Computed values

According to PET-OMAD-S (machine-learned potential), In3PAs2 (I-4m2) (remark: without LO-TO splitting) has a highest zone-center phonon frequency of 299 cm⁻¹. At the MEAM (force field) level, Co5Pd3 (No. 6) (remark: without LO-TO splitting) shows a highest zone-center phonon frequency of 314 cm⁻¹. According to DFT (PBEsol), ordered In0.75Al0.25P (No. 8) (remark: without LO-TO splitting) has a highest zone-center phonon frequency of 394 cm⁻¹. According to MACE-MPA-0 (machine-learned potential), TiWAl2Ni2 (Imm2) (remark: without LO-TO splitting) has a highest zone-center phonon frequency of 505 cm⁻¹. According to DFT (LDA), MgCdHgSe3 (No. 156) (remark: without LO-TO splitting) has a highest zone-center phonon frequency of 290 cm⁻¹. According to PET-OMAD-S (machine-learned potential), ordered AlP0.5As0.5 (No. 160) (remark: without LO-TO splitting) has a highest zone-center phonon frequency of 437 cm⁻¹. In experiments on Ge0.25Si0.75 (diamond-type random alloy, Fd-3m), the highest zone-centre phonon is 502 cm⁻¹ (film, 300 K, Raman scattering). According to SevenNet-l3i5 (machine-learned potential), ordered Ge0.25Si0.75 (No. 156) (under 0.5 GPa) (remark: without LO-TO splitting) has a highest zone-center phonon frequency of 424 cm⁻¹. At the PBE+D3(BJ) level, Mg2ZnCl6 (No. 12) (remark: without LO-TO splitting) shows a highest zone-center phonon frequency of 363 cm⁻¹. According to MACE-MPA-0+D3(BJ) (machine-learned potential), InAlO3 (No. 12) (remark: without LO-TO splitting) has a highest zone-center phonon frequency of 761 cm⁻¹. At the PET-OMat-S (machine-learned potential) level, RuPdSi4 (P4/mmm) (remark: without LO-TO splitting) shows a highest zone-center phonon frequency of 340 cm⁻¹. According to DFT (PBEsol), ThC12 (Fm-3m) (remark: without LO-TO splitting) has a highest zone-center phonon frequency of 982 cm⁻¹. At the WC level, a two-dimensional crystal of ordered PbS0.5Se0.5 (remark: doubtful; without LO-TO splitting) shows a highest zone-center phonon frequency of 244 cm⁻¹. At the PET-OMat-S (machine-learned potential) level, ordered Sn0.125Si0.875 (No. 146) (remark: without LO-TO splitting) shows a highest zone-center phonon frequency of 459 cm⁻¹. At the DFT (PBE) level, HgCd3S3Se (No. 156) (at the lattice parameters of HgZn3S3Se) (remark: without LO-TO splitting) shows a highest zone-center phonon frequency of 355 cm⁻¹. According to DFT (PBEsol), ScInN2 (P4/mmm) (+2% uniaxial strain along [001]) (remark: without LO-TO splitting) has a highest zone-center phonon frequency of 473 cm⁻¹. According to DFT (PBEsol), AgTaO3 (No. 167) (remark: without LO-TO splitting) has a highest zone-center phonon frequency of 903 cm⁻¹. According to DFT (LDA), In2AlSbAs2 (No. 119) (-3% isotropic strain within the (001) plane) (remark: without LO-TO splitting) has a highest zone-center phonon frequency of 353 cm⁻¹. At the EAM (force field) level, ZrTi2 (No. 191) (remark: without LO-TO splitting) shows a highest zone-center phonon frequency of 273 cm⁻¹. At the PET-OMat-S (machine-learned potential) level, hcp Au (+1.6% isotropic strain within the (11-20) plane) (remark: without LO-TO splitting) shows a highest zone-center phonon frequency of 127 cm⁻¹. At the DFT (LDA) level, CsNC (No. 38) (remark: without LO-TO splitting) shows a highest zone-center phonon frequency of 2117 cm⁻¹. According to MACE-MPA-0+D3(BJ) (machine-learned potential), In2Ga2SbAs3 (Pm) (remark: without LO-TO splitting) has a highest zone-center phonon frequency of 247 cm⁻¹. At the DFT (PBE) level, NiIn3 (No. 123) (remark: without LO-TO splitting) shows a highest zone-center phonon frequency of 141 cm⁻¹. According to PBE+D3(BJ), CdCl2 (R-3m) (+4.5% shear strain between [0001] and [1-100]) (remark: without LO-TO splitting) has a highest zone-center phonon frequency of 225 cm⁻¹. At the r2SCAN+D3(BJ) level, NaHgP (No. 186) (remark: without LO-TO splitting) shows a highest zone-center phonon frequency of 233 cm⁻¹. At the DFT (PBEsol) level, B2 PtMn (Pm-3m) (at 10 GPa) (remark: without LO-TO splitting) shows a highest zone-center phonon frequency of 232 cm⁻¹. Experiment gives MgS (Fm-3m) a highest zone-centre phonon of 240 cm⁻¹ (infrared spectroscopy). According to DFT (PBE), MgS (F-43m) (remark: without LO-TO splitting) has a highest zone-center phonon frequency of 325 cm⁻¹. At the SevenNet-l3i5 (machine-learned potential) level, GeBiSbTe4 (No. 3) (remark: without LO-TO splitting) shows a highest zone-center phonon frequency of 156 cm⁻¹. According to PBE+D3(BJ), WMoSe3Te (No. 156) (-2.25% [1-100] uniaxial strain) (remark: without LO-TO splitting) has a highest zone-center phonon frequency of 346 cm⁻¹. In the lab, unstrained In0.5Ga0.5P (alloy, F-43m) shows a highest zone-centre phonon of 372 cm⁻¹ (infrared transmission). At the GFN1-xTB (tight binding) level, ordered In0.5Ga0.5P (No. 156) (+0.8% isotropic strain within the (0001) plane) (remark: without LO-TO splitting) shows a highest zone-center phonon frequency of 336 cm⁻¹. According to SevenNet-0 (machine-learned potential), HfTaWN3 (No. 44) (remark: doubtful: it relaxed to a cell whose proportions differ from the given one's by over 8%; without LO-TO splitting) has a highest zone-center phonon frequency of 560 cm⁻¹. According to PBE+D3(BJ), MgCu2Se2 (No. 115) (remark: without LO-TO splitting) has a highest zone-center phonon frequency of 306 cm⁻¹. According to DFT (LDA), LiBiO3 (No. 148) (at the lattice parameters of LiNbO3) (remark: without LO-TO splitting) has a highest zone-center phonon frequency of 633 cm⁻¹.